Calculated properties

compound & symmetry & case & theory & remark & result & experimental value \\
\hline
Sn2BiNbO6 & P4/mmm & - & PBEsol & - & density 7.156 g/cm³; mean distance to the nearest neighbour 2.209 Å; lattice constant a 4.194 Å; lattice constant c 8.381 Å; mean distance from the Sn site to its 12 nearest neighbours 2.966 Å & - \\
half-Heusler TiNiSn & - & - & PBEsol & - & density 7.402 g/cm³; mean distance to the nearest neighbour 2.541 Å; lattice constant a 5.869 Å; mean distance from the Ti site to its 4 nearest neighbours 2.541 Å & density = 7.14 g/cm³ (AgAsMg type, powder, X-ray density), a = 5.94 Å (half-Heusler) \\
Cs$_{3}$TaNb$_{2}$O$_{9}$ & Cmmm, No. 65 & - & PBEsol & - & density 7.312 g/cm³; mean distance to the nearest neighbour 2.218 Å; lattice constant a 5.796 Å; lattice constant b 17.39 Å; lattice constant c 4.098 Å; mean distance from the Cs site to its 12 nearest neighbours 2.898 Å & - \\
WMoTe$_{4}$ & P-6m2, No. 187 & - & rev-vdW-DF2 & - & density 8.611 g/cm³; mean distance to the nearest neighbour 2.734 Å & - \\
LaGe & Cmcm, No. 63 & - & PBEsol & - & density 6.186 g/cm³; mean distance to the nearest neighbour 3.096 Å; lattice constant a 3.579 Å; lattice constant b 7.958 Å; lattice constant c 7.976 Å; mean distance from the La site to its 6 nearest neighbours 3.116 Å & - \\
HfNiSi & F-43m, No. 216 & +0.75% axial strain in the [001] direction & PBEsol & - & density 9.311 g/cm³; mean distance to the nearest neighbour 2.486 Å; shortest distance from Hf to its first shell of neighbours 2.486 Å; longest distance from Hf to its first shell of neighbours 2.486 Å; mean transverse strain -0.195 % & - \\
rock-salt LaP & Fm-3m, No. 225 & biaxial ε$_{∥}$ = -1.5%, (001) plane & PBEsol & - & density 5.413 g/cm³; mean distance to the nearest neighbour 2.946 Å; shortest distance from La to its first shell of neighbours 2.946 Å; longest distance from La to its first shell of neighbours 3.004 Å; strain normal to the (001) plane 0.440 % & unstrained LaP (Fm-3m): density = 5.22 g/cm³ \\
Sb$_{2}$FeNiS$_{2}$ & Pm, No. 6 & - & PBE & doubtful & density 6.637 g/cm³; mean distance to the nearest neighbour 2.395 Å; lattice constant a 4.887 Å; lattice constant b 3.691 Å; lattice constant c 5.855 Å; β of the conventional cell 90.27 ° & - \\
Ba2ZnOsO6 & Fm-3m & - & PBE & - & density 7.599 g/cm³; mean distance to the nearest neighbour 2.156 Å; lattice constant a 8.180 Å; mean distance from the Zn site to its 6 nearest neighbours 2.143 Å & a = 8.098 Å (double perovskite) \\
InBNAs & R3m, No. 160 & - & PBEsol & - & density 6.031 g/cm³; mean distance to the nearest neighbour 1.833 Å; lattice constant a 3.451 Å; lattice constant c 17.18 Å; mean distance from the B site to its first shell of neighbours 1.516 Å & - \\
rhombohedral perovskite CsGeI$_{3}$ & - & - & PBEsol & - & density 4.868 g/cm³; mean distance to the nearest neighbour 3.082 Å; lattice constant a 8.248 Å; lattice constant c 10.18 Å; mean distance from the I site to its first shell of neighbours 2.821 Å & a = 8.358, c = 10.61 Å (293 K, diffraction) \\
alpha-PbO2-type SnO2 & Pbcn & - & r2SCAN & - & density 6.996 g/cm³; mean distance to the nearest neighbour 2.038 Å; lattice constant a 4.739 Å; lattice constant b 5.753 Å; lattice constant c 5.248 Å; mean distance from the Sn site to its 6 nearest neighbours 2.072 Å & a = 4.714, b = 5.727, c = 5.214 Å (powder, X-ray diffraction, on the paper's own axes); SnO2 (P42/mnm): density = 6.95 g/cm³ (298 K) \\
YSnPBr & R3m, No. 160 & - & rVV10 & - & density 4.579 g/cm³; mean distance to the nearest neighbour 2.830 Å; lattice constant a 4.170 Å; lattice constant c 23.01 Å; mean distance from the Y site to its 6 nearest neighbours 2.914 Å & - \\
In$_{2}$AlAs$_{3}$ & C222, No. 21 & - & PBEsol & - & density 5.085 g/cm³; mean distance to the nearest neighbour 2.525 Å; lattice constant a 5.941 Å; lattice constant b 17.81 Å; lattice constant c 5.941 Å & - \\
Mo$_{4}$Ge$_{3}$Sn & R3m, No. 160 & - & PBE & - & density 8.331 g/cm³; mean distance to the nearest neighbour 2.563 Å; lattice constant a 4.347 Å; lattice constant c 26.32 Å; mean distance from the Mo site to its 4 nearest neighbours 2.628 Å & - \\
NbSe2 & P63/mmc & - & PBE+D3(BJ) & - & density 6.731 g/cm³; mean distance to the nearest neighbour 2.593 Å; lattice constant a 3.426 Å; lattice constant c 12.18 Å; mean distance from the Se site to its 3 nearest neighbours 2.593 Å & density = 6.3 g/cm³, a = 3.44 Å \\
PtSbS$_{3}$ & C2/m, No. 12 & - & rev-vdW-DF2 & - & density 6.529 g/cm³; mean distance to the nearest neighbour 2.493 Å; lattice constant a 6.188 Å; lattice constant b 3.554 Å; lattice constant c 19.29 Å; β of the conventional cell 97.80 ° & - \\
SnGe2Se3 & C2/m & - & PBE & - & density 5.678 g/cm³; mean distance to the nearest neighbour 2.834 Å; lattice constant a 21.28 Å; lattice constant b 4.094 Å; lattice constant c 7.132 Å; β of the conventional cell 109.4 ° & - \\
orthorhombic LaLuO$_{3}$ & - & - & PBE & - & density 8.179 g/cm³; mean distance to the nearest neighbour 2.240 Å; lattice constant a 6.008 Å; lattice constant b 8.399 Å; lattice constant c 5.824 Å; mean distance from the Lu site to its 6 nearest neighbours 2.215 Å & - \\
InAlN$_{2}$ & P3m1, No. 156 & - & PBEsol & - & density 5.459 g/cm³; mean distance to the nearest neighbour 1.972 Å; lattice constant a 3.315 Å; lattice constant c 10.85 Å; mean distance from the In site to its 4 nearest neighbours 2.111 Å & - \\
InGa$_{2}$Sb$_{3}$As$_{2}$P$_{4}$ & P1, No. 1 & - & PBEsol & - & density 5.222 g/cm³; mean distance to the nearest neighbour 2.489 Å; lattice constant a 6.399 Å; lattice constant b 7.440 Å; lattice constant c 7.470 Å; mean distance from the Sb site to its 4 nearest neighbours 2.653 Å & - \\
Zn3MgO4 & Cm & - & rev-vdW-DF2 & - & density 4.850 g/cm³; mean distance to the nearest neighbour 2.015 Å; lattice constant a 5.758 Å; lattice constant b 5.600 Å; lattice constant c 6.041 Å; β of the conventional cell 91.13 ° & - \\
ZnSnN$_{2}$ & R3m, No. 160 & - & PBEsol & - & density 6.508 g/cm³; mean distance to the nearest neighbour 2.039 Å; lattice constant a 3.383 Å; lattice constant c 16.38 Å; mean distance from the Sn site to its first shell of neighbours 2.019 Å & - \\
In$_{2}$AlN$_{2}$As & P3m1, No. 156 & - & PBEsol & - & density 5.846 g/cm³; mean distance to the nearest neighbour 2.124 Å; lattice constant a 3.220 Å; lattice constant c 11.37 Å; mean distance from the N site to its 4 nearest neighbours 2.053 Å & - \\
AlB7As8 & Imm2 & - & PBE+D3(BJ) & - & density 3.964 g/cm³; mean distance to the nearest neighbour 1.982 Å; lattice constant a 3.447 Å; lattice constant b 28.17 Å; lattice constant c 6.058 Å; mean distance from the As site to its first shell of neighbours 1.986 Å & - \\
MnGeO$_{2}$ & P4mm, No. 99 & - & rev-vdW-DF2 & - & density 4.856 g/cm³; mean distance to the nearest neighbour 2.001 Å; lattice constant a 3.824 Å; lattice constant c 3.732 Å; mean distance from the Mn site to its 4 nearest neighbours 1.936 Å & - \\
MAX-phase Ti$_{2}$CGe & - & - & r2SCAN & - & density 5.621 g/cm³; mean distance to the nearest neighbour 2.277 Å; lattice constant a 3.088 Å; lattice constant c 12.91 Å; mean distance from the Ge site to its 12 nearest neighbours 2.910 Å & density = 5.68 g/cm³ (theoretical density from lattice parameters), a = 3.07, c = 12.93 Å (MAX phase) \\
alpha-MoSi$_{2}$ & - & - & PBEsol & - & density 6.336 g/cm³; mean distance to the nearest neighbour 2.588 Å; lattice constant a 3.192 Å; lattice constant c 7.825 Å; mean distance from the Mo site to its 10 nearest neighbours 2.605 Å & density = 6260 kg/m³, or 6.26 g/cm³ (C11b), a = 3.2, c = 7.88 Å (tetragonal) \\
CoSi & P6$_{3}$/mmc, No. 194 & atoms initially in the NiAs-type arrangement & PBEsol & - & density 5.953 g/cm³; mean distance to the nearest neighbour 2.303 Å; lattice constant a 3.355 Å; lattice constant c 4.979 Å; shortest distance from Co to another atom 2.303 Å & CoSi (cubic, P213): density = 6.6 g/cm³ \\
Heusler MnAu$_{2}$Al & - & - & PBEsol & - & density 12.68 g/cm³; mean distance to the nearest neighbour 2.725 Å; lattice constant a 6.293 Å; mean distance from the Au site to its 8 nearest neighbours 2.725 Å & a = 6.36 Å (L21, 298 K) \\
AlGa3O6 & Cm & - & PBE & - & density 5.147 g/cm³; mean distance to the nearest neighbour 1.853 Å; lattice constant a 12.38 Å; lattice constant b 3.056 Å; lattice constant c 5.826 Å; β of the conventional cell 103.5 ° & - \\
NdCoAl4 & Pmma & - & PBEsol & - & density 5.039 g/cm³; mean distance to the nearest neighbour 2.520 Å; lattice constant a 7.557 Å; lattice constant b 3.996 Å; lattice constant c 6.790 Å; mean distance from the Nd site to its 13 nearest neighbours 3.159 Å & - \\